Mn2SeTe [Pmmn]
functional: PBEsol+DMFT
remark: not the ground state
calculated bandgap: 0.41 eV
expt.: Mn2SeTe (alloy, P63mc): band gap = 2.7 eV (film, UV-visible optical transmission)

MnAt2 [C2/m]
functional: rVV10
harmonic mean of the directional hole effective masses: 0.520 m0
maximum local spin moment: 4.483 μ_B

Co6PtPd [Cm, #8]
functional: r2SCAN
D(E) averaged from about 0.4 eV below to about 0.4 eV above EF: 0.821 states/eV per atom
spin polarisation of the electronic states near the Fermi level: -70.55 %
maximum local spin moment: 2.091 μ_B

WTiIr2O8 [Cmm2, #35], -1% biaxial strain in the (100) plane
functional: LDA
strain energy per atom: 4.382 meV per atom
avg. in-plane stress (+ = tension): -6.845 GPa

GaAl2B5N8 [P3m1, #156]
functional: r²SCAN+D3(BJ)
remark: doubtful: the average over energy may be far from the value at the Fermi level itself, and can even change the other way
D(E) averaged from about 0.4 eV below to about 0.4 eV above EF: 0.067 states/eV per atom

WMoSSe3 [C2/m]
functional: vdW-DF2
calculated bandgap: 0.82 eV

Sc6RuSe2 [P-62m, #189]
functional: MACE-MPA-0 (machine-learned potential)
second-order elastic constant C44: 54.06 GPa
isotropic Poisson ratio (VRH): 0.324
isotropic aggregate VP: 4.915 km/s
isotropic aggregate VS: 2.506 km/s
Debye temperature ΘD from the average sound velocity: 307.7 K

Cd5S4Se [I4/m, #87], -1% uniaxial strain along [001]
functional: vdW-DF-C09
strain energy per atom: 0.879 meV per atom
uniaxial stress (tension positive): -1.408 GPa